PBEsol predicts that MnFePtNi₉ [P4mm] (+3% shear strain between [001] and [110]) has a near-Fermi-level density of states (DOS, window half-width ≈ 0.4 eV) of 1.141 states/eV per atom, a degree of spin polarisation around EF of -34.21 %, a highest spin moment of any atom of 3.202 μB, a ΔE vs. the undeformed cell of 4.452 meV per atom and a shear stress of 4.278 GPa.
PET-OMat-S (machine-learned potential) gives K₃Ag₃Bi₂ [P6̄m2] an E_f of 0.0 eV/atom.
PBEsol gives 1T-TaS₂ [P3̄m1] (-1% uniaxial strain along [1-100]) a calculated energy gap of 0.0 eV.
PBE+D3(BJ) predicts that 2H-WSe₂ [P6₃/mmc] (at 6 GPa) has a volume of 18 Å^3/atom. Measurements on WSe2 (P63/mmc) at ambient pressure find a volume of 20.15 Å³/atom (diffraction).
MACE-MPA-0 (machine-learned potential) predicts that ordered Ga₀.₇₅Al₀.₂₅Sb [Cm] (+1.2% biaxial strain in the (001) plane) has a volume of 30 Å^3/atom.
Stillinger-Weber (force field) predicts that ordered Cd₀.₂₅Zn₀.₇₅S₀.₆₂₅Se₀.₃₇₅ [P3m1] (remark: without LO-TO splitting) has a top zone-centre optical mode of 454 cm⁻¹.
MEAM (force field) gives Co2Pd [P-3m1] (-3% biaxial strain in the (0001) plane) a softest optical mode frequency at q = 0 (negative if unstable) of 145.8 cm⁻¹.
PBEsol predicts that ordered Hf₀.₇₅Zr₀.₂₅O₂ [P4̄2m] (-1.2% biaxial strain in the (001) plane) has a softest optical mode frequency at q = 0 (negative if unstable) of 87.88 cm⁻¹.
WC predicts that tetragonal perovskite SnTiO₃ (remark: doubtful) has a me* of 0.97 m_0.
PBE predicts that Li₂MnNbO₄ [Imma] (+1.5% biaxial strain in the (010) plane, other dimensions held) has a net spin moment of 0.6 μB/atom.
PBE predicts that body-centered cubic Co has a net spin moment of 1.8 μB/atom. In experiments on it, the saturation moment per atom is 1.41 μB (bcc).
PBEsol predicts that Hf2Nb3CN4 [Immm] has a mass per unit volume of 10.62 g/cm^3, a nearest-neighbor distance averaged over all atoms of 2.202 angstrom, an a of 3.143 angstrom, a unit cell dimension b of 4.419 angstrom, a cell length c of 15.84 angstrom and an average nearest-neighbor distance at the 6-coordinate Hf site of 2.221 angstrom.
PBEsol gives Mo₂Si₅C₇ [R3m] (at 4 GPa) a relative volume change of -1.713 %.
PET-OMAD-S+D3(BJ) (machine-learned potential) predicts that AlB5P6 [P-6m2] (remark: without LO-TO splitting) has a top zone-centre optical mode of 961 cm⁻¹.
PBEsol gives LiCu [Pm3̄m] (remark: doubtful) a volume of 12 Å^3/atom.
PBEsol gives CuGaSTe [Amm2] a volume of 23 Å^3/atom.
EAM (force field) gives Fe₉Pt₂Ni [P4/mmm] (remark: doubtful: it relaxed to a cell whose proportions differ from the given one's by over 8%) a Hill shear modulus of 83.79 GPa, a Hill-averaged Young's modulus of 221.5 GPa, a second-order elastic constant C11 of 357.8 GPa, a second-order elastic constant C12 of 99.11 GPa, a second-order elastic constant C13 of 175.6 GPa and a second-order elastic constant C33 of 252.7 GPa.
PBE gives PbSnSeTe [P4/mmm] (at 1 GPa) a volume of 31 Å^3/atom.
r²SCAN predicts that ordered Ge₀.₇₅Si₀.₂₅O₂ [R3̄] (-3% biaxial strain in the (10-10) plane, other dimensions held) has a ΔE vs. the undeformed cell of 38.10 meV per atom and a mean in-plane normal stress in the tension-positive convention of -25.60 GPa.
PET-MAD-S 1.6 (machine-learned potential) predicts that WN [P6₃mc] (-3.6% biaxial strain in the (0001) plane) (remark: without LO-TO splitting) has a top zone-centre optical mode of 726 cm⁻¹.
WC gives ordered Hf₀.₇₅Ti₀.₂₅N [Pm3̄m] (+2.4% uniaxial strain along [111]) a near-Fermi-level density of states (DOS, window half-width ≈ 0.2 eV) of 0.363 states/eV per atom.
GFN1-xTB (tight binding) predicts that a two-dimensional crystal of ordered TiS₁.₅Se₀.₅ (-2% uniaxial strain along a shortest lattice vector) has a calculated energy gap of 0.4 eV.
PBE gives YSc₂InN₄ [P2/m] an incompressibility of 175 GPa.
PBE predicts that Hg5S3Te2 [I-4m2] has an E_f of -0.1 eV/atom.